With SevenNet-l3i5 (machine-learned potential), we obtain for BaGeF4 [P4/mmm, #123] an atomic volume of 17.0 Å^3/atom.

With r2SCAN+D3(BJ), we obtain for SiP [P-3m1, #164] an atomic volume of 20.4 Å^3/atom. In the lab, SiP (Cmc21) shows a volume of 20.64 Å³/atom (293 K, diffraction).

Calculations on CdZn3Se4 [P-43m, #215] with MACE-MPA-0+D3(BJ) (machine-learned potential) yield a formation energy from the elements of -0.65 eV/atom.

Calculations on r-BS [R-3m] with rev-vdW-DF2 yield a computed Eg of 1.92 eV. As measured, it has a band gap of 3.1 eV (rhombohedral layered r-BS, powder, 300 K, UV-visible absorption spectroscopy).

With OFR2, we obtain for V7W [I4/mmm, #139] an atomic volume of 13.4 Å^3/atom.

Calculations on MnGaSi [I4/mmm, #139] with PBEsol+DMFT yield a largest paramagnetic-state d-shell local moment at long times of 0.294 μB, a maximum instantaneous local moment of a d shell of 1.815 μB and an effective mass enhancement of 1.301.

With LDA, we obtain for BaRuCuGe2 [I-4m2, #119] a density of electronic states g(E) within roughly 0.2 eV on either side of the Fermi level of 0.591 states/eV per atom.

With PBEsol, we obtain for K2PbHgCl6 [R3, #146] a formation energy from the elements of -1.36 eV/atom.

Calculations on TiNb2N3 [Cm, #8] with revTPSS (remark: doubtful: it includes the strain energy of another functional's geometry) yield a formation energy from the elements of -1.32 eV/atom.

Calculations on 10H-SiC [P3m1, #156] (at 8 GPa) with HSEsol yield a computed smallest direct gap of 4.088 eV. Experimentally, SiC (3C, F-43m) at ambient pressure has a smallest direct gap of 6.0 eV (298 K).

Calculations on Hf3Ir6Zn2Ga [Immm] with HSE06 yield a computed Eg of 0.00 eV.

Calculations on MgCdHgTe3 [Imm2, #44] with PBEsol yield an atomic volume of 34.0 Å^3/atom.